{"formula": "ZnPtO3", "sg": "Cmcm", "case": "at 4 GPa", "xc": "SevenNet-l3i5 (machine-learned potential)", "V/N [A^3/atom]": 10.5}
{"formula": "Fe2Sr2O5", "sg": "Cc, No. 9", "xc": "PBE+U", "V/N [A^3/atom]": 14.0, "experimental value": "Fe2Sr2O5 (Ima2): volume = 13.57 Å³/atom (diffraction)"}
{"formula": "HfWS4", "sg": "P-3m1, No. 164", "xc": "PBE+D3(BJ)", "V/N [A^3/atom]": 19.3}
{"formula": "MoTiTe4", "sg": "P4/mmm", "case": "+1.5% biaxial strain in the (001) plane", "xc": "SevenNet-0 (machine-learned potential)", "V/N [A^3/atom]": 26.1}
{"formula": "ordered Ta0.5Nb0.5C", "sg": "R-3m, No. 166", "case": "+2% [11-20] uniaxial strain", "xc": "PBEsol", "V/N [A^3/atom]": 11.1}
{"formula": "Pb3ZrTi2O9", "sg": "Pm", "case": "+3% biaxial strain in the (010) plane", "xc": "PBEsol", "V/N [A^3/atom]": 13.7}
{"formula": "TaGe2", "sg": "P6222, No. 180", "xc": "PET-OMat-S (machine-learned potential)", "V/N [A^3/atom]": 16.5, "experimental value": "volume = 15.79 Å³/atom (diffraction)"}
{"formula": "VTi5O10", "sg": "Amm2, No. 38", "case": "ε_biax = +2% in the (001) plane", "xc": "CHGNet 0.3.0 (machine-learned potential)", "V/N [A^3/atom]": 12.0}
{"formula": "InBNP", "sg": "P3m1, No. 156", "case": "ε_biax = -2.4% in the (0001) plane", "xc": "PBE+D3", "V/N [A^3/atom]": 13.4}
{"formula": "Mo7NbN8", "sg": "P3m1, No. 156", "xc": "PBEsol", "V/N [A^3/atom]": 10.0}
{"formula": "PbBaO2", "sg": "Pma2, No. 28", "case": "+1% [100] uniaxial strain", "xc": "rev-vdW-DF2", "V/N [A^3/atom]": 20.1}
{"formula": "Pb4V3O13Se", "sg": "R3m, No. 160", "xc": "PBE+U", "V/N [A^3/atom]": 12.9}
{"formula": "Zn2CdMg3O6", "sg": "P3m1, No. 156", "case": "ε_biax = +1% in the (0001) plane", "xc": "SevenNet-l3i5 (machine-learned potential)", "V/N [A^3/atom]": 13.2}
{"formula": "TlFe3Te3", "sg": "P63/m, No. 176", "case": "+2.4% [0001] uniaxial strain", "xc": "CHGNet 0.3.0 (machine-learned potential)", "V/N [A^3/atom]": 24.1, "experimental value": "unstrained TlFe3Te3 (P63/m): volume = 22.84 Å³/atom (diffraction)"}
{"formula": "Ni4TiGeO8", "sg": "F-43m", "xc": "rigid-ion Morse (force field)", "remark": "not the ground state", "V/N [A^3/atom]": 10.4}
{"formula": "Sc4AgPb", "sg": "P-6m2", "xc": "PBEsol", "V/N [A^3/atom]": 21.9}